Simulation summary

| formula | space group | case | theory | result | experimental value |
|---|---|---|---|---|---|
| cubic cesium lead trichloride | No. 221 | - | PET-OMAD-S (machine-learned potential) | volume 35.4 Å³ per atom | volume 35.22 Å³/atom (diffraction) |
| ZrS<sub>2</sub> (zirconium(IV) sulfide) | - | 2D sheet | HSE06@PBE | electron affinity 4.83 eV | - |
| ordered Mg<sub>0.5</sub>Cd<sub>0.5</sub>S<sub>0.625</sub>Se<sub>0.375</sub> | No. 160 | - | PET-OMat-S (machine-learned potential) | volume 26.0 Å³ per atom | - |
| GeSi<sub>2</sub>N<sub>4</sub> | No. 6 | uniaxial [001] strain of +1.6% | SevenNet-0+D3(BJ) (machine-learned potential) | volume 11.1 Å³ per atom | - |